DFT results

r2SCAN run on K2Ag4S3 (C2/m) finished: E_f = -0.61 eV per atom
HSE06@PBE run on ilmenite-type LiNbO3 (R-3) finished: computed min. direct gap = 5.935 eV [measured: LiNbO3 (R3c): smallest direct gap 4.3 eV (single crystal, 298 K, direct transition)]
PBEsol run on ordered Ge₂.₅Si₀.₅N₄ (Pm, No. 6), indium-for-germanium substitution (In_Ge) (site 3 of 5), dopant: In, 10% (remark: doubtful: the moment doesn't fit the electron count, so bands are partly filled on this k-mesh) finished: net spin magnetization integrated over the cell = 0.705 μB, maximum local spin moment = 0.102 μB
PBEsol run on CoAg (R-3m) finished: cell length a = 2.671 angstrom, c lattice constant = 13.32 angstrom, mass density = 10.10 g/cm³, nearest-neighbor distance averaged over all atoms = 2.671 angstrom, shortest nearest-neighbor distance = 2.671 angstrom
r2SCAN run on CuCa₂(010) (Pnma, No. 62), 6.2 Å thick film (remark: doubtful: it includes the strain energy of another functional's geometry) finished: γ_surf = 0.68 J m⁻²
r2SCAN run on MgZn2-type Al₂Hf(10-10), 13.5 Å thick film finished: workfunction = 3.90 eV
GLLB-SC run on Si3C2Ge (C2221), (110) surface, 13.6 Å film finished: computed min. direct gap = 1.248 eV
PBEsol run on rutile VO₂ (remark: doubtful) finished: volume per atom = 9.6 Å^3/atom [measured: volume 9.77 Å³/atom (diffraction)]
LDA run on BeGeAs2 (R3m), (11-20) surface, 7.6 Å film finished: γ_surf = 1.02 J m⁻²
r2SCAN run on ordered Hf₀.₅Zr₀.₅S₂ (P2/m, No. 10), freestanding sheet, 2-layer stack finished: CBM depth below vacuum = 5.32 eV
PBE run on ordered GeTe₀.₂₅S₀.₇₅, freestanding sheet finished: ΔE_mix vs. isostructural 2D GeS and 2D GeTe = 25.98 meV/atom
LAK run on ordered GeS₀.₅Se₀.₅ (P2₁/m, No. 11), freestanding sheet, 2-layer stack finished: computed VBM–CBM gap = 1.42 eV [measured: bulk GeS0.5Se0.5 (alloy, Pnma): band gap 1.38 eV (polarised absorption and photoreflectance)]
PBE run on AlBN₂ (P3m1, No. 156), neutral nitrogen monovacancy (V_N) (next to 1 Al and 3 B), -1% biaxial strain in the (0001) plane, 36-atom supercell finished: maximum local spin moment = 0.198 μB
WC run on LiCuClBr (P3m1), (11-20) surface, 5.8 Å film finished: CBM depth below vacuum = 2.33 eV
PBEsol run on GeP₃ (R-3m, No. 166) finished: volume per atom = 17.1 Å^3/atom [measured: volume 17.81 Å³/atom (diffraction)]
PBEsol run on VNbO5 (P2/m) finished: effective mass of electrons = 1.23 mₑ
RPBE run on Au4Pb2AsP2Sb (Cm) finished: N(E) within ~0.4 eV of EF = 0.350 states/eV per atom
r²SCAN+SOC run on Pb₄Si₄C₅Ge₃ (Pm, No. 6) (remark: doubtful: it includes the strain energy of another functional's geometry) finished: E_f = 0.70 eV per atom
PBE run on NbW2MoS8 (Pmm2), neutral S vacancy (site 4 of 4), 24-atom cell, from the pure elements (remark: doubtful: it includes the strain energy of another functional's geometry) finished: ΔEf = 3.15 eV
rev-vdW-DF2 run on SnCuO₂ (P4mm, No. 99) finished: N(E) within ~0.2 eV of EF = 0.432 states/eV per atom, average vF = 3.287 10⁵ m/s
PBEsol run on NiAs-type SnPt (P6₃/mmc, No. 194), silver-for-platinum substitution (Ag_Pt), dopant: Ag, 6.25% finished: N(E) within ~0.4 eV of EF = 0.394 states/eV per atom
PBE0@PBE run on Na2LiGaAs2 (Cmce), (110) surface, 9.2 Å film finished: computed min. direct gap = 2.170 eV
PBEsol run on Zr3Ga2 (P4/mbm), (100) surface, 10.9 Å film finished: γ_surf = 2.20 J m⁻²
PBE run on face-centered cubic Co(111), 14.2 Å thick film finished: workfunction = 4.99 eV [measured: Co (fcc, Fm-3m): work function 5 eV]
rSCAN run on Al₂InPAs₂(100) (Imm2, No. 44), 4.1 Å thick film finished: ionization energy = 5.85 eV
LDA run on Ga₂AlRh₃Th₃ (Amm2, No. 38) finished: computed VBM–CBM gap = 0.00 eV
MACE-MPA-0 (machine-learned potential) run on Al₃Sb₂As(11-20) (P3m1, No. 156), 8.6 Å thick film finished: γ_surf = 0.50 J m⁻²
r²SCAN+D3(BJ) run on Al3PAs2 (P3m1), (11-20) surface, 9.9 Å film (remark: doubtful: it includes the strain energy of another functional's geometry) finished: γ_surf = 1.06 J m⁻²
PBE run on MoNbAs₄ (P1, No. 1) finished: volume per atom = 17.8 Å^3/atom
PBEsol run on InGaScN₃ (Pm, No. 6) finished: mass density = 6.668 g/cm³, nearest-neighbor distance averaged over all atoms = 2.110 angstrom, cell length a = 5.513 angstrom, lattice constant b = 3.166 angstrom, c lattice constant = 7.747 angstrom, conventional unit cell angle β = 90.16 degrees
PET-MAD-S 1.6 (machine-learned potential) run on fluorite SrF₂(110) (Fm-3m, No. 225), 8.0 Å thick film finished: γ_surf = 0.65 J m⁻² [measured: SrF2 (fluorite, Fm-3m): surface energy 0.42 J/m² (controlled cleavage)]
optB88-vdW run on α-quartz GeO2 (P3221), (0001) surface, 7.6 Å film finished: CBM depth below vacuum = 5.86 eV